Calculated properties

* CoZnO2 (P3m1): TPSS (remark: not the ground state) magnetic moment per atom 0.75 μB per atom
* perovskite F3KNi, -1.5% biaxial strain in the (001) plane: GGA-PBE magnetic moment per atom 0.00 μB per atom
* monoclinic Fe5Ni3Pt2 (No. 10): GGA-PBEsol magnetic moment per atom 1.59 μB per atom
* orthorhombic AlO6Sb2Ti (No. 25): revTPSS magnetic moment per atom 0.07 μB per atom
* hexagonal Ba3MnO9Ru2 (No. 194): r²SCAN magnetic moment per atom 0.00 μB per atom
* S2V, 2D sheet, +3% uniaxial strain in its plane, at right angles to a shortest lattice vector: LDA magnetic moment per atom 0.22 μB per atom
* tetragonal Ba2O6RuTa (No. 123), +2% biaxial strain in the (001) plane: HSE magnetic moment per atom 0.11 μB per atom
* rhombohedral AlCr2NbS6 (No. 146): LAK magnetic moment per atom 0.40 μB per atom
* orthorhombic La2NiO4 (No. 69), +4.5% shear strain between [110] and [001]: r²SCAN magnetic moment per atom 0.00 μB per atom
* cubic MnNdO3 (No. 221): WC (remark: not the ground state) magnetic moment per atom 1.32 μB per atom
* hexagonal Co6Ge5SiTi (No. 183), -0.75% uniaxial strain along [0001]: GGA-PBEsol magnetic moment per atom 0.01 μB per atom
* hexagonal MnSe (No. 194), +3.6% biaxial strain in the (11-20) plane: GGA-PBE (remark: not the ground state) magnetic moment per atom 2.06 μB per atom
* monoclinic As2Fe2NiO8 (No. 14): r²SCAN magnetic moment per atom 0.00 μB per atom
* tetragonal Fe (No. 139), -2.4% biaxial strain in the (110) plane: r²SCAN magnetic moment per atom 0.00 μB per atom; vs lab value: Fe (bct, I4/mmm): saturation moment per atom 2.2 μB (40 K, 0.8 nm film on MgO(001), Au capped, polarised neutron reflection)
* Fe4N (Pm-3m), -0.5% uniaxial strain along [001]: rSCAN magnetic moment per atom 2.16 μB per atom; vs lab value: unstrained Fe4N (cubic, Pm-3m): saturation moment per atom 1.78 μB (low temperature)
* hexagonal Li2MnO4Zn (No. 187): GGA-PBE magnetic moment per atom 0.38 μB per atom
* PtNi5 (Cmmm), -2% uniaxial strain along [001]: BLYP magnetic moment per atom 0.60 μB per atom
* VO2 (I4/m), at 5 GPa: GGA-PBE magnetic moment per atom 0.33 μB per atom
* cubic FePt (No. 221): vdW-DF-cx (remark: not the ground state) magnetic moment per atom 1.70 μB per atom; vs lab value: FePt (P4/mmm): saturation moment per atom 1.7 μB (magnetization)
* rhombohedral Cu2Mg3O5 (No. 166): LDA magnetic moment per atom 0.00 μB per atom
* HfTi2VO8 (Pm): r2SCAN+D3(BJ)-ATM magnetic moment per atom 0.08 μB per atom
* tetragonal C2Cr3Mn3Zn2 (No. 99): revPBE magnetic moment per atom 1.19 μB per atom
* monoclinic As4Au4Co4LaY (No. 6), +2% uniaxial strain along [100], other dimensions held: GGA-PBEsol magnetic moment per atom 0.11 μB per atom
* AgFeP (P-62m): GGA-PBE magnetic moment per atom 0.89 μB per atom